DFT results

1. Ni2PO4F (space group P21/c), temperature: 300: Boltzmann equation in PET-OMat, on a structure that the potential relaxed and DFT didn't ratio of coherences' conductivity κ$_{C}$ to total lattice thermal conductivity at 300 K (Boltzmann equation, machine-learned force field) 57.32 %, MLIP-BTE ratio of four-phonon to total scattering for heat-conducting modes at T = 300 K 11.4 %, MFP below which phonons contribute 50% of κ$_{lat}$ at 300 K (ML potential, BTE) 3.3 nm, κ$_{lat}$ (a axis, 300 K, MLIP-BTE) 1.28 W/mK, lattice thermal conductivity along the b axis at 300 K from the Boltzmann transport equation with a machine-learning potential 1.10 W/mK, κ$_{L}$,c(300 K) from MLIP + phonon BTE 1.31 W/mK
2. Ba$_{3}$SrGa$_{3}$Al$_{3}$O$_{12}$Te (space group P1): r2SCAN modulus of rigidity (G) 34 GPa, Young modulus 90 GPa
3. Rb$_{2}$PtSe$_{2}$ (space group Immm), temperature: 300: derived from AMSET without the carriers' screening of phonons (r2SCAN's bands fitted to HSE06's, with spin-orbit coupling), and from the phonons' Boltzmann equation (r2SCAN+rVV10) peak n-type ZT at 600 K with the lattice thermal conductivity scaled from 300 K 0.45
4. TiFeIrAl (space group F-43m): r2SCAN magnetic moment 0.0 Bohr magnetons per atom
5. LaThSe$_{2}$ (space group P4/mmm): PBEsol E$_{form}$ -1.8 eV/atom
6. LiNbO3 (space group P63): HSE06, of the electrons alone, at long wavelengths optical birefringence 0.040, index of refraction 2.170 [measured: LiNbO3 (R3c): size of the birefringence 0.09 (single crystal, at 589 nm); LiNbO3 (trigonal, R3c): refractive index 2.286 (at 633 nm)]
7. AgZn$_{2}$Al (space group R$\bar{3}$m): r2SCAN root mean square Fermi velocity 12.06 10⁵ m/s, ω$_{p}$,a 8.53 eV, Drude plasma frequency for E ∥ b 8.53 eV, plasma frequency for light polarized along c 7.50 eV
8. LiYTi$_{2}$O$_{6}$ (space group Pmc2$_{1}$): r2SCAN E$_{form}$ -3.4 eV/atom
9. Sr$_{3}$Pb$_{2}$Ti$_{6}$SnO$_{18}$ (space group P3m1): r2SCAN E$_{form}$ -3.0 eV/atom
10. Ba$_{2}$HgTe$_{3}$ (space group Pnma), temperature: 300: Boltzmann equation in PET-MAD, on a structure that the potential relaxed and DFT didn't ratio of coherences' conductivity κ$_{C}$ to total lattice thermal conductivity at 300 K (Boltzmann equation, machine-learned force field) 23.07 %, MLIP-BTE ratio of four-phonon to total scattering for heat-conducting modes at T = 300 K 10.6 %, MFP below which phonons contribute 50% of κ$_{lat}$ at 300 K (ML potential, BTE) 12.0 nm, κ$_{lat}$ (a axis, 300 K, MLIP-BTE) 0.55 W/mK, lattice thermal conductivity along the b axis at 300 K from the Boltzmann transport equation with a machine-learning potential 0.69 W/mK, κ$_{L}$,c(300 K) from MLIP + phonon BTE 0.43 W/mK
11. LiNbO3-type ZnTiO$_{3}$: QSGW minimum direct band gap (QSGW) 5.87 eV [measured: ZnTiO3 (R-3): band gap 3.1 eV]
12. MgZn3 (space group Pm-3m): r2SCAN majority-minus-minority spin polarisation of the current 0.00 %, min. plasma freq. over all directions 9.84 eV, plasma frequency maximized over polarization directions 9.84 eV, ρ$_{0λ}$ 7.3 10⁻¹⁶ Ω m², ρ$_{0λ}$ along the optimal transport axis 7.3 10⁻¹⁶ Ω m², ρ$_{0λ}$ along the worst transport axis 7.3 10⁻¹⁶ Ω m²
13. half-Heusler ScRhTe: r2SCAN+rVV10 ρ$_{calc}$ 7.47 g/cm^3, formation energy ΔE$_{cp}$ relative to the most competing phases -77 meV per atom, atomization energy per atom 5.35 eV/atom
14. TlNbI$_{3}$Br$_{3}$(11$\bar{2}$3) surface (space group R3): r2SCAN+rVV10 surface energy γ 0.2 J m-2
15. Na2NiTiO4 (space group Pbcm): derived from displacements and Berry phases for the dielectric response (r2SCAN+U) lowest polar transverse optical phonon frequency ω$_{TO}$ 157 cm^-1
16. YTaNb$_{2}$O$_{6}$ (space group C222$_{1}$): r2SCAN magnetic moment 0.0 Bohr magnetons per atom
17. LiScPt(1 1 0) surface (space group Cmcm): r2SCAN+rVV10 surface energy γ 1.3 J m-2
18. CrTaO$_{4}$ (space group P4$_{2}$/n): r2SCAN+U calculated band-gap energy 2.5 eV [measured: CrTaO4 (alloy, P42/mnm): band gap 2.82 eV (UV-vis diffuse reflectance)]
19. Na₃Li₂SrNbNiAs₄ (space group P1): r2SCAN+rVV10 magnetic moment 0.0 Bohr magnetons per atom
20. Al$_{4}$C$_{2}$SeS (space group I$\bar{4}$): r2SCAN calculated min. direct gap 1.87 eV
21. Sc$_{3}$AsSe$_{2}$ (space group Immm): isotropic Eliashberg theory in r2SCAN isotropic Eliashberg T$_{c}$ 0.2 K
22. Ba2PI (space group R-3m): r2SCAN+rVV10 E$_{form}$ -1.7 eV/atom
23. CaCuOI$_{2}$ (space group C2/m), nonmagnetic calculation: r2SCAN+rVV10 ρ$_{calc}$ 4.77 g/cm^3, atomization energy per atom 3.65 eV/atom
24. LuHf$_{3}$Be$_{4}$Ge$_{4}$ (space group Fmm2): phonons alone in r2SCAN, at 300 K r2SCAN electron mean free path at 300 K 13.1 nm
25. LuInN$_{2}$ (space group P3m1): r2SCAN E$_{form}$ -1.0 eV/atom
26. C14 TaMn$_{2}$: r2SCAN+rVV10 magnetic moment 0.0 Bohr magnetons per atom
27. BaOs$_{4}$B$_{4}$ (space group P4$_{2}$/n): r2SCAN modulus of rigidity (G) 104 GPa, Young modulus 273 GPa
28. BaPt$_{3}$Zn$_{2}$(10$\bar{1}$1) surface (space group P6/mmm): r2SCAN+rVV10 surface energy γ 1.5 J m-2
29. Mg$_{3}$Ti$_{2}$AlB$_{12}$ (space group P6mm), spin-orbit: if heavy: linear response in r2SCAN electron-phonon coupling constant λ 0.39
30. Tl$_{6}$Ti$_{2}$O$_{6}$S (space group C2/m): G0W0@r2SCAN (with r2SCAN's spin-orbit coupling added) calculated spin-orbit-corrected G0W0 minimum direct gap 2.60 eV, calculated G₀W₀+SOC gap difference E$_{g}$(direct) − E$_{g}$(fundamental) 0.25 eV
31. Mg$_{6}$SeS$_{5}$ (space group C2/m): HSE06 BTE-calculated κ$_{latt}$ in the direction of easiest heat flow at 300 K (DFT-HSE06) 6.33 W/mK
32. ScRe$_{2}$B$_{4}$ (space group Immm): r2SCAN magnetic moment 0.0 Bohr magnetons per atom